First-principles data

| Formula | Space group | System | Theory | Remark | Result | experiment |
|---|---|---|---|---|---|---|
| alpha-alane (aluminium hydride) | - | (0001)-plane biaxial strain: -1.6% | HSEsol | - | calculated band gap 3.22 eV | unstrained AlH3 (R-3c): optical gap 3.72 eV (powder, UV-vis diffuse reflectance absorption edge) |
| trigonal Pb3S2Se | P31m | - | DFT (PBEsol) | - | cell volume per atom 32.6 Å^3/atom | - |
| trigonal AlGaIn4As6 | P3m1 | (0001)-plane biaxial strain: +2.4% | SCAN | - | calculated minimum direct energy gap 0.224 eV | - |
| orthorhombic Cd11NdEu2 | Immm | - | PBE+U | - | cell volume per atom 26.1 Å^3/atom | - |
| monoclinic TaBiBa2O6 | - | (100)-plane biaxial strain: -0.5% | PET-OMAD-S (machine-learned potential) | - | total energy per atom referenced to zero strain 0.697 meV atom⁻¹; mean biaxial stress (tension positive) -1.415 GPa | - |
| rhombohedral AlGa2InAs4 | R3m | -3% [0001] uniaxial strain, lateral dimensions fixed | PBE+D4 | - | total energy per atom referenced to zero strain 9.277 meV atom⁻¹; stress along the uniaxial loading direction (positive for tension) -4.159 GPa | - |
| orthorhombic ordered W0.75Mo0.25S2 | Imm2 | applied [001]–[010] shear of +1.5% | PBE+D3(BJ) | - | total energy per atom referenced to zero strain 0.265 meV atom⁻¹; σ_shear 0.323 GPa | - |
| rhombohedral ordered In0.6Ga0.4Sb | R3m | - | DFT (PBEsol) | - | cell volume per atom 32.2 Å^3/atom | - |
| PbSeO3 (lead(II) selenite) | - | 2D slab, +1.5% equibiaxial in-plane strain | PET-MAD-S 1.6 (machine-learned potential) | - | total energy per atom referenced to zero strain 1.377 meV atom⁻¹; avg. in-plane σ2D (tension > 0) 0.361 N/m | - |
| hexagonal In3Ag4Au | P-6m2 | - | r2SCAN meta-GGA | - | enthalpy of formation 0.04 eV atom⁻¹ | - |
| rhombohedral ScCuF4 | R-3m | - | DFT (PBEsol) | - | electron band mass 0.59 m_e | - |
| tetragonal ZrSnSe4 | I-4 | (001)-plane biaxial strain: +1% | DFT (PBE) | - | cell volume per atom 34.9 Å^3/atom | - |
| GaIn3Se3S | - | 2D slab, +1.5% equibiaxial in-plane strain | r2SCAN meta-GGA | - | electron band mass 0.22 m_e | - |
| CaAg2GeO4 | I-42m | +1.6% uniaxial strain along [100] | DFT (PBEsol) | - | electron band mass 0.21 m_e | - |
| LiH | Fm-3m | -1% biaxial strain in the (111) plane | DFT (PBEsol) | - | cell volume per atom 7.7 Å^3/atom | unstrained LiH (Fm-3m): volume 8.45 Å³/atom (diffraction) |
| tetragonal In3Au | I4/mmm | - | DFT (PBEsol) | doubtful | lattice constant c 9.052 Å | - |